First-principles data

MgCd2S3 (P3m1)
functional: DFT (PBEsol)
atomic volume: 24.0 Å3/atom

ZnO (P42/mnm)
functional: vdW-DF-C09
energy difference ΔE with respect to the zincblende phase: 48.85 meV per atom

ordered MoSe1.25S0.75 (Cm)
functional: rev-vdW-DF2
remark: doubtful
average electron effective mass: 0.62 mₑ

BaSnO2Se (P4/mmm)
functional: MACE-MPA-0 (machine-learned potential)
remark: without LO-TO splitting
highest-frequency Γ mode without LO–TO splitting: 321 1/cm

vacancy-ordered double perovskite cesium hexabromostannate(IV) (Fm-3m)
functional: DFT (PBE)
theoretical lowest direct band-gap energy E_dir: 1.465 eV

Sn2SSe, sheet
functional: rev-vdW-DF2
length of lattice vector a: 4.136 Å
b-axis length: 4.375 Å
average distance from each atom to its closest neighbor: 2.680 Å
vertical distance between the top and bottom atoms: 8.453 Å

PdNiSi2 (P4mm)
functional: DFT (PBE)
atomic volume: 13.2 Å3/atom

Sn3Ge4C (P3m1), -0.75% biaxial strain in the (10-10) plane
functional: GFN1-xTB (tight binding)
remark: doubtful: the cells may differ in a second way, such as a distortion that only some of them made, so their differences needn't come from the stated change
elastic strain energy: -0.967 meV per atom
⟨σ∥⟩ (tension positive): -1.084 GPa

fcc indium metal
functional: DFT (LDA)
atomic volume: 24.8 Å3/atom
measured: In (I4/mmm): volume 26.02 Å³/atom (diffraction)

AuH4BiO4 (P2/m)
functional: PBE+D3(BJ)
ρ_calc: 6.844 g cm⁻³
average distance from each atom to its closest neighbor: 1.225 Å
length of lattice vector a: 4.079 Å
b-axis length: 4.300 Å
lattice constant c: 6.656 Å
cell angle beta (conventional cell): 99.91 °

TiPtSi (F-43m)
functional: DFT (PBE)
formation energy: -0.95 eV atom⁻¹

ordered Hg0.25Zn0.75S (P-4m2), +1.2% biaxial strain in the (001) plane
functional: CHGNet 0.3.0 (machine-learned potential)
elastic strain energy: 0.865 meV per atom
⟨σ∥⟩ (tension positive): 0.560 GPa